Calculated properties

compound & space group & case & method & result & experiment \\
\hline
LuIn3O6 & I212121 & - & DFT-r2SCAN & calculated band gap 2.1 eV & - \\
LuTlSe₂ & R-3m & - & HSE06+D3 & volume 27 Å³ per atom & - \\
Pd₄B & P6₃/mmc & - & DFT-r2SCAN & bulk modulus 168 GPa & - \\
Zr₂InLuN₂ & P6₃/mmc & - & DFT-r2SCAN & magnetic moment 0.0 μB per atom & - \\
PdRhMg₂ & Fm-3m & - & DFT-r2SCAN & formation energy -0.6 eV per atom & - \\
Y3Si2 & R-3 & (10-11) surface & DFT-r2SCAN & work function 3.2 eV & - \\
WBiCaNaO₆ & Pna2₁ & - & DFT-r2SCAN & density 5.76 g/cm³; energy above competing phases 38 meV/atom; cohesive energy 5.34 eV/atom & - \\
ZrZn2Al & P4/mmm & (110) surface & DFT-PBEsol & work function 4.1 eV & - \\
ZrSe₂ & I4₁/amd & (101) face & DFT-r2SCAN & ionization energy 6.0 eV & ZrSe2 (P-3m1): ionisation energy 6.12 eV (single crystal, (001) face, photoemission) \\
CuK₁₁Si₁₂O₁₂N₁₂ & P1 & - & r2SCAN+rVV10 & density 3.10 g/cm³; energy above competing phases 40 meV/atom; cohesive energy 5.28 eV/atom & - \\
Cd2PCl & I-42d & - & DFT-r2SCAN & bulk modulus 38 GPa & - \\
ThCeO₄ & P6₃mc & - & DFT-HSE06 & calculated least direct gap 3.21 eV & - \\